DFT results

compound, space group, system, method, calculated band gap E_g [eV], experiment
Fe2MnRh3Zr6, "Cmmm, no. 65", -, r2SCAN, 0.0, -
Na3As-type Li3P, -, -, vdW-DF-cx, 0.7, -
Mg4S3Se3Zn2, "P3m1, no. 156", at the lattice parameters of Cd4Zn2S3Se3, CAM-B3LYP, 5.6, -
As2Ga3InSb2, "Amm2, no. 38", at 4 gigapascals, MS0, 0.0, -
Mg3AgGa2Al3, P-62m, -, WC, 0.0, -
TlCdSbCl6, P312, -, GLLB-SC, 4.8, -
Ag2InTi, "F-43m, no. 216", -, HSE06, 0.0, -
SrPdGe3, I4mm, at 5 GPa, HSE06, 0.0, "SrPdGe3 (BaNiSn3 type, I4mm) at ambient pressure: band gap 0 eV (a metal, no gap)"
Ba2GeNi, "Cm, no. 8", -, HSE06, 0.0, -
SrPtH4, Immm, -, N12, 1.6, -
Cu, -, -1% uniaxial deformation along [001], HSE06, 0.0, "unstrained Cu (Fm-3m): band gap 0 eV (a metal, no gap)"
AsLaNi, "I4_1md, no. 109", -, LDA (VWN), 0.0, -